We ran MACE-MPA-0 (machine-learned potential) on yttrium orthoniobate (P2/c) and found that its volume is 13 Å³ per atom. In the lab, YNbO4 (C2/c) shows a volume of 12.36 Å³/atom (diffraction).
We ran MACE-MPA-0 (machine-learned potential) on VCr3TaN5 (Cm) (uniaxial strain ε = +1.2% along [010]) and found that its energy relative to the unstrained cell is 1.314 meV/atom and its uniaxial stress, positive in tension is 3.923 GPa.
When GaIn3Se4 (Cmmm) is calculated with PBEsol, the volume is 24 Å³ per atom.
When fcc copper is calculated with PBE, the bulk modulus is 139 GPa. Measurements on it find a bulk modulus of 138 GPa (fcc).
When TaBiCa2O6 (Pmm2) is calculated with r2SCAN (remark: doubtful), the hole mass (harmonic mean over directions) is 1.198 m_e.
When osbornite (titanium(III) nitride) is calculated with r2SCAN, the volume is 10 Å³ per atom. Measurements on TiN (Fm-3m) find a volume of 9.49 Å³/atom (diffraction).
When Ca4NSbBr2 (I-4m2) is calculated with optB86b-vdW (remark: doubtful), the hole mass (harmonic mean over directions) is 0.895 m_e.
When In2YN3 (C2/c) is calculated with mBJ, the calculated smallest direct gap is 2.037 eV.
When SnMg8SiGe2 (I4/mmm) is calculated with optB88-vdW, the calculated smallest direct gap is 0.148 eV.
We ran PBEsol on ZrN (P63/mmc) and found that its lattice constant a is 3.169 Å, its lattice constant c is 5.649 Å, its density is 7.113 g/cm³, its mean distance to the nearest neighbour is 2.311 Å, its shortest distance from N to its first shell of neighbours is 2.311 Å and its longest distance from N to its first shell of neighbours is 2.311 Å. When ZrN (fcc, Fm-3m) is measured, the density is 7.32 g/cm³.
We ran PET-OMAD-S (machine-learned potential) on Zn3CdS4 (P3m1) (+2% (0001) biaxial strain) and found that its energy relative to the unstrained cell is 6.528 meV/atom and its mean in-plane stress, positive in tension is 2.489 GPa.
When MoZrHfN3 (Imm2) is calculated with LDA, the calculated band gap is 0.0 eV.
When Pd2TeSe (P-6m2) (at 2 GPa) is calculated with PBEsol, the calculated band gap is 0.0 eV.
When CdCaAsBr (Pmm2) (at 1 GPa) is calculated with PBE, the longest distance from Cd to its first shell of neighbours is 2.559 Å and the change in volume is -5.654 %.
When AlGaNAs (R3m) is calculated with MS2, the density of states within about 0.2 eV of the Fermi level is 0.123 states/eV per atom.
We ran r2SCAN on hafnium(IV) silicate (P-3m1) and found that its electron effective mass is 0.79 electron masses.
When TiZrSiGe (Pmm2) is calculated with r2SCAN, the volume is 17 Å³ per atom.
We ran AM05 on VNbN2 (P4/mmm) (remark: doubtful) and found that its spin polarisation near the Fermi level is 13.53 % and its largest spin moment on one atom is 0.495 μB.
We ran PET-OMAD-S+D3(BJ) (machine-learned potential) on HfSSe (P3m1) (uniaxial strain ε = -1% along [11-20]) (remark: without LO-TO splitting) and found that its highest zone-center phonon is 311 cm⁻¹.
We ran rev-vdW-DF2 on ZnGe2SiO5 (P3m1) and found that its density of states within about 0.2 eV of the Fermi level is 0.118 states/eV per atom.
When PbTiO3 (Amm2) is calculated with PBE, the volume is 13 Å³ per atom. In experiments on PbTiO3 (P4mm), the volume is 12.68 Å³/atom (298 K, diffraction).
When Pb4SSe3 (P4/mmm) (uniaxial strain ε = -3% along [001]) is calculated with r2SCAN, the calculated smallest direct gap is 0.507 eV.
We ran r2SCAN on MoPdSi (F-43m) and found that its density of states within about 0.2 eV of the Fermi level is 0.422 states/eV per atom, its mean Fermi velocity is 1.919 10⁵ m/s, its spin polarisation near the Fermi level is 93.52 % and its largest spin moment on one atom is 1.688 μB.
When C40 tantalum disilicide (P6_422) (-2.25% (11-20) biaxial strain) is calculated with PBEsol, the density of states within about 0.2 eV of the Fermi level is 0.315 states/eV per atom, the energy relative to the unstrained cell is 23.55 meV/atom and the mean in-plane stress, positive in tension is -12.26 GPa.